crystal  space group  system  theory  remark  result  measured
monostrontium ruthenate  Imma  -  DFT-r2SCAN  -  density of states within about 0.2 eV of the Fermi level 0.258 states/eV per atom; spin polarisation near the Fermi level -99.22 %; largest spin moment on one atom 1.142 μB  SrRuO3 (Pnma): ordered moment 1.4 μB (for Ru, neutron powder diffraction)
NiSi₄Zr  R-3m  -  DFT-PBEsol  -  density of states within about 0.2 eV of the Fermi level 0.274 states/eV per atom  -
ZrTi2MoN4  R3m  -  DFT-r2SCAN  -  density of states within about 0.2 eV of the Fermi level 0.447 states/eV per atom  -
CaIrO3  Cmcm  +1% biaxial strain in the (001) plane  DFT-PBE  -  density of states within about 0.2 eV of the Fermi level 0.500 states/eV per atom; spin polarisation near the Fermi level -23.89 %; largest spin moment on one atom 0.341 μB; energy relative to the unstrained cell 2.211 meV/atom; mean in-plane stress, positive in tension 3.209 GPa  -
niobium(IV) telluride  -  nanosheet  DFT-r2SCAN  -  density of states within about 0.2 eV of the Fermi level 0.991 states/eV per atom  -
ordered Hf₀.₅Zr₀.₅N  C2/m  +3.6% shear strain between [100] and [010]  LDA (VWN)  -  density of states within about 0.2 eV of the Fermi level 0.250 states/eV per atom  -
S₂Se₄V₃  -  nanosheet  DFT-r2SCAN  -  density of states within about 0.2 eV of the Fermi level 0.359 states/eV per atom; spin polarisation near the Fermi level -13.57 %; largest spin moment on one atom 0.932 μB  -
AuCdMgY  F-43m  on the lattice of MgYAuIn  DFT (LDA)  -  density of states within about 0.2 eV of the Fermi level 0.529 states/eV per atom; mean Fermi velocity 6.366 10⁵ m/s  -
L12 LaSn3  Pm-3m  -  DFT-PBEsol  doubtful  density of states within about 0.2 eV of the Fermi level 0.583 states/eV per atom; mean Fermi velocity 6.288 10⁵ m/s  -
ZrWN2  P4/mmm  -  rSCAN  -  density of states within about 0.2 eV of the Fermi level 0.547 states/eV per atom; mean Fermi velocity 6.058 10⁵ m/s  -
hexagonal vanadium disilicide  -  -1.5% uniaxial strain along [11-20]  DFT-PBE  -  density of states within about 0.2 eV of the Fermi level 0.588 states/eV per atom; energy relative to the unstrained cell 3.302 meV/atom; uniaxial stress, positive in tension -5.526 GPa  -
AsTe  Fm-3m  +0.5% biaxial strain in the (111) plane  DFT-PBE  doubtful  density of states within about 0.2 eV of the Fermi level 0.574 states/eV per atom; mean Fermi velocity 14.24 10⁵ m/s  -
TiTaAgCu2  I4mm  -  rev-vdW-DF2  -  density of states within about 0.2 eV of the Fermi level 1.001 states/eV per atom  -
Ge2SiC  Pmm2  at 3 GPa  DFT-PBE  -  density of states within about 0.2 eV of the Fermi level 0.145 states/eV per atom  -
AuCuGe₂Zn₂  R3m  -3% uniaxial strain along [0001]  WC  -  density of states within about 0.2 eV of the Fermi level 0.302 states/eV per atom  -
CrMnTe₂  P-3m1  on the lattice of CrFeTe2  AM05  -  density of states within about 0.2 eV of the Fermi level 1.180 states/eV per atom; mean Fermi velocity 2.369 10⁵ m/s; spin polarisation near the Fermi level -31.20 %; largest spin moment on one atom 2.824 μB  -
Ag₂PdSn  Pm  -0.5% biaxial strain in the (100) plane  DFT-PBEsol  -  density of states within about 0.2 eV of the Fermi level 0.358 states/eV per atom; energy relative to the unstrained cell 0.372 meV/atom; mean in-plane stress, positive in tension -0.813 GPa  -
GeSiVZr  Pmm2  at 5 GPa  DFT-PBE  -  density of states within about 0.2 eV of the Fermi level 0.530 states/eV per atom  -
Au₂NiPt  P-6m2  -  DFT-r2SCAN  -  density of states within about 0.2 eV of the Fermi level 0.707 states/eV per atom; mean Fermi velocity 5.028 10⁵ m/s; spin polarisation near the Fermi level -50.70 %; largest spin moment on one atom 0.843 μB  -
Cu₃MgS₄  P4mm  at 4 GPa  DFT-PBE  -  density of states within about 0.2 eV of the Fermi level 0.335 states/eV per atom  -
S₅TaV  I4mm  -  DFT-r2SCAN  -  density of states within about 0.2 eV of the Fermi level 0.545 states/eV per atom  -
FeMn₂Ni  P4/mmm  +1.5% biaxial strain in the (100) plane  DFT-PBE  doubtful  density of states within about 0.2 eV of the Fermi level 1.504 states/eV per atom; mean Fermi velocity 2.484 10⁵ m/s; energy relative to the unstrained cell 5.239 meV/atom; mean in-plane stress, positive in tension 5.342 GPa  -
Ag₃Ge₂Zn₃  Pmm2  +2.4% biaxial strain in the (001) plane, other dimensions held  DFT-r2SCAN  -  density of states within about 0.2 eV of the Fermi level 0.327 states/eV per atom; mean in-plane stress, positive in tension 3.728 GPa  -
N₂ScTi  P4/mmm  at 5 GPa  DFT-PBEsol  -  density of states within about 0.2 eV of the Fermi level 0.280 states/eV per atom; mean Fermi velocity 6.757 10⁵ m/s  -